When tetragonal PbCaTi2O6 (P4/mmm) is calculated with r²SCAN, the ΔHf is -2.95 eV per atom.
We ran PET-OMAD-S (machine-learned potential) on AuCu3-type YIn3 and found that its ΔHf is -0.49 eV per atom.
When trigonal AlBP2 (P3m1) (-1% biaxial strain in the (0001) plane) is calculated with HSE06@PBE, the computed energy band gap is 1.21 eV.
We ran GGA-PBE on rhombohedral Ge3Sn (R3m) (-1.5% uniaxial strain along [11-20]) and found that its cell length c is 20.85 Å, its mass per unit volume is 5.227 g/cm^3, its average nearest-neighbor distance ⟨dNN⟩ is 2.541 Å, its minimum first-shell distance around Ge is 2.494 Å, its distance from germanium to the furthest atom in its first coordination sphere is 2.686 Å and its mean lateral strain ε_lat is 0.345 %.
When SnCl4 (C2/c) is calculated with optB88-vdW, the ΔHf is -1.04 eV per atom.
When rhombohedral Fe6PdSn4 (R-3m) is calculated with GGA-PBE, the magnetization M is 1.09 Bohr magnetons per atom.
We ran rev-vdW-DF2 on orthorhombic ScB2N3 (Amm2) and found that its hole effective mass mh* harmonically averaged over directions is 0.900 m₀.
We ran PET-OMat-S (machine-learned potential) on tetragonal ZrWC2 (P4/mmm) (on the lattice of ZrTaC2) and found that its B0 is 241 GPa.
We ran PET-OMat-S (machine-learned potential) on hexagonal HfZrN2 (P-6m2) (+1.6% uniaxial strain along [1-100], other dimensions held) and found that its total energy per atom referenced to zero strain is 4.119 meV per atom and its longitudinal stress in uniaxial tension (+) or compression (−) is 6.864 GPa.
We ran LDA on WMo3Te8 (Pmm2) (+1.6% biaxial strain in the (010) plane, other dimensions held) and found that its computed energy band gap is 0.69 eV.
When FePt3Si4 (R3) is calculated with GGA-PBE, the density of states N(E) averaged over approximately EF ± 0.2 eV is 0.440 states/eV per atom.
When Na2Au2TeSe (P4mm) (at 1 GPa) is calculated with PET-MAD-S 1.6 (machine-learned potential), the atomic volume is 23.0 Å³/atom.
We ran GGA-PBEsol on D019 Fe3Sn (P63/mmc) (+1% biaxial strain in the (0001) plane) and found that its density of states N(E) averaged over approximately EF ± 0.2 eV is 0.632 states/eV per atom, its spin polarization near the Fermi level is -0.27 % and its maximum local spin moment is 2.326 μ_B. In experiments on unstrained Fe3Sn (D0_19, P63/mmc), the ordered moment is 2.27 μB (for Fe, 77 K).
We ran r²SCAN on chalcopyrite silver aluminium selenide and found that its computed energy band gap is 1.79 eV. In the lab, it shows a band gap of 2.55 eV.
We ran rev-vdW-DF2 on trigonal Pb2ZnSe3 (P3m1) and found that its hole effective mass mh* harmonically averaged over directions is 0.510 m₀.
When rhombohedral Fe2InO4 (R-3m) (-3% biaxial strain in the (0001) plane) is calculated with PET-OMat-S (machine-learned potential), the total energy per atom referenced to zero strain is 19.07 meV per atom and the mean in-plane stress σ∥ (positive = tensile) is -8.385 GPa.
When α-tungsten(VI) oxide (P4/nmm) (-2% biaxial strain in the (001) plane) is calculated with GGA-PBEsol, the lowest zone-center optical phonon frequency (negative if imaginary) is -128.6 cm⁻¹.
When tetragonal MnFe2Ni3 (P4/mmm) (-0.5% biaxial strain in the (001) plane) is calculated with GGA-PBE, the atomic volume is 11.2 Å³/atom.
When trigonal NaLiS2 (P3m1) is calculated with WC, the electron effective mass is 0.49 m₀.
We ran GGA-PBEsol on Ta2O5 (I4/mmm) and found that its atomic volume is 18.8 Å³/atom. Experimentally, Ta2O5 (Pmmm) has a volume of 12.73 Å³/atom (diffraction).
When tetragonal MnFePd (I4mm) (on the lattice of MnFeNi) is calculated with GGA-PBEsol, the magnetization M is 0.00 Bohr magnetons per atom.
We ran GGA-PBEsol on Sr4RuIrO8 (C2/m) (-3% biaxial strain in the (010) plane, other dimensions held) and found that its density of states N(E) averaged over approximately EF ± 0.4 eV is 0.420 states/eV per atom, its spin polarization near the Fermi level is -0.60 % and its mean in-plane stress σ∥ (positive = tensile) is -11.78 GPa.
We ran MACE-MPA-0 (machine-learned potential) on orthorhombic Ta3W2C5 (Immm) (+1% biaxial strain in the (001) plane, other dimensions held) and found that its total energy per atom referenced to zero strain is 5.732 meV per atom and its mean in-plane stress σ∥ (positive = tensile) is 8.192 GPa.
When rhombohedral TaSiC2 (R3m) is calculated with PET-MAD-S 1.6 (machine-learned potential), the B0 is 207 GPa.